Simulation summary

Compound, Symmetry, Theory, Mean atomic volume [Å³ per atom], measured
FeK3Rb3Br8, C2/m, r2SCAN+U+rVV10, 38.0, -
RbGa3Br8, C2/m, r2SCAN+rVV10, 35.1, -
CrSbTe3, Pnma, r2SCAN+rVV10, 29.2, -
LaBi3Mn4O12, Pm, r2SCAN+U, 12.2, -
MoRb2I2Cl4, I4/mmm, r2SCAN+U+rVV10, 32.4, -
SnTl3Rb3O8, R-3m, r2SCAN, 17.4, -
Cu2F3, Imm2, r2SCAN+U, 12.2, -
Sn6As5, C2/m, r2SCAN+rVV10, 25.8, -
FeBi2F8, C2/m, r2SCAN+U, 14.6, -
MoO2, Fm-3m, r2SCAN+U, 10.0, MoO2 (P21/c): volume = 10.83 Å³/atom (diffraction)
NpK3Cl6, P21/c, r2SCAN+U, 32.3, -
Sn2Pd9Zr, P4/mmm, r2SCAN, 16.0, -
Ni3Ti2Sc, P4/mmm, r2SCAN, 14.2, -
AuScSb2, Cm, r2SCAN, 23.0, -
CeLaH2I4, P-6m2, r2SCAN+rVV10, 29.5, -
ScFeCsF6, C2, r2SCAN+U, 19.1, -